Simulation summary

At the QSGW level, ZB InP shows a computed E_gap of 1.8 eV. In experiments on it, the band gap is 1.29 eV (zinc-blende).
At the r2SCAN meta-GGA level, VNa3O3S in R3c, No. 161 shows a computed E_gap of 3.4 eV.
According to r2SCAN meta-GGA, AlY4Se2 in R-3m, No. 166 has a computed E_gap of 0.0 eV.
According to HSE06 hybrid DFT, stannite Ag2CdGeSe4 in I-42m has a computed E_gap of 0.8 eV.
According to HSE06 hybrid DFT, K3Ta(O2)4 in I-42m has a computed E_gap of 5.5 eV.
At the HSE06 hybrid DFT level, MgY2S4 in Pnma, No. 62 shows a computed E_gap of 3.5 eV. In the lab, MgY2S4 (monoclinic) shows a band gap of 2.38 eV.
At the HSE06 hybrid DFT level, post-perovskite PtCaO3 shows a computed E_gap of 3.2 eV.
According to an optimally tuned hybrid with spin-orbit coupling, ZnLa2BaO5 in I4/mcm, No. 140 has a computed E_gap of 5.2 eV. When ZnLa2BaO5 (I4/mcm) is measured, the optical gap is 4.7 eV (roughly, from a Tauc plot for an indirect gap, at an unstated temperature, by diffuse reflectance, on a powder).